First-principles data

PBEsol gives BInSb2 (space group P-4m2, No. 115) (under uniaxial strain of -1.5% in the [001] direction) a calculated VBM–CBM gap of 0.00 eV. LDA predicts that AsIn (space group P63mc, No. 186) (using the InP cell parameters) has a bulk modulus K of 95 GPa. In experiments on unstrained AsIn (F-43m), the bulk modulus is 58 GPa. LAK gives ZrTi2W3N6 (space group P3m1) (remark: doubtful: it includes the strain energy of another functional's geometry) a ΔE_f of -0.79 eV atom⁻¹. HSE06@PBE predicts that CsHf2InO6 (space group P4/mmm, No. 123) has a calculated smallest valence-to-conduction band gap at the same k-point of 1.673 eV. PBE predicts that HgNi9Tl2 (space group I4mm, No. 107) has a mean atomic volume of 13.4 A^3/atom. rev-vdW-DF2 predicts that RuO4 (space group P-43n) (-2.4% biaxial strain in the (111) plane) has a strain energy of 2.315 meV/atom and an average in-plane normal stress (+ tensile, − compressive) of -0.745 GPa. r²SCAN predicts that LaNO2Ti (space group Pmma, No. 51) has a ρ_calc of 6.279 g/cm³, an average nearest-neighbor distance of 2.082 angstrom, an a-axis lattice constant of 5.621 angstrom, a unit cell dimension b of 3.854 angstrom, a c-axis lattice parameter of 5.682 angstrom and an average of the 6 shortest interatomic distances from the Ti site of 1.983 angstrom. PBE predicts that GaN3Sc2 (space group Cm, No. 8) has an electron effective mass m* of 0.72 m0. EAM (force field) gives FeCo2Pd4 (space group R-3m) a bulk modulus K of 188 GPa. PET-OMAD-S (machine-learned potential) gives AlGaInSb3 (space group P1, No. 1) (P1 chemical order, 62% hetero-pairs) a mean atomic volume of 30.7 A^3/atom. LDA gives berndtite (S2Sn) (space group P-3m1, No. 164) a wavenumber of the lowest-lying optical phonon at the Brillouin zone centre (negative if imaginary) of 209.4 cm^-1. r2SCAN+D3(BJ) gives HfS8Ti2Zr (space group P2/m, No. 10) (remark: doubtful) an electron effective mass m* of 0.82 m0. PBE predicts that 2H-ScCuO2 (space group P63/mmc) (at 3 GPa) (remark: doubtful) has a hole effective mass m_h* harmonically averaged over directions of 2.019 m0. PW91 predicts that Ba2IrLaO6 (space group R-3, No. 148) has a magnetization M of 0.20 μ_B/atom. PBE predicts that BaCd4Sb4Sr (space group P2/m, No. 10) has a ΔE_f of -0.54 eV atom⁻¹. r²SCAN predicts that Cu5Pt (space group C2/m, No. 12) (under uniaxial strain of -0.5% in the [001] direction) has a mean atomic volume of 12.2 A^3/atom.